[r²SCAN+D3(BJ)] Cd3Ga3Te2SeI3 [P31m]: conduction-band effective mass = 0.15 m_0
[hybrid DFT (HSE06)] NbWSiC3 [P3m1]: softest optical mode frequency at q = 0 (negative if unstable) = 89.86 cm⁻¹
[DFT (r2SCAN)] Ag4LiI5 [R-3m] (remark: without LO-TO splitting): highest-frequency Γ mode without LO–TO splitting = 247 cm⁻¹
[hybrid DFT (HSE06)] In4GaAl3As8 [I-4m2]: calculated lowest direct band-gap energy E_dir = 1.214 eV, hole effective mass (harmonic mean over directions) = 0.158 m_0
[TASK] SiH3I [Pmn21], at 3 GPa: calculated bandgap = 3.97 eV
[DFT-PBEsol] Na2Pb2S3 [C2/m], +1.5% uniaxial strain along [001], other dimensions held: calculated bandgap = 1.19 eV
[SevenNet-0 (machine-learned potential)] Tl3CO3F [P63/m]: cell volume per atom = 19.7 Å³/atom [lab value: Tl3CO3F (P21/m): volume = 18.27 Å³/atom (diffraction)]
[HSEsol] Sc2MnFeAu8 [I4/mmm]: cell volume per atom = 17.1 Å³/atom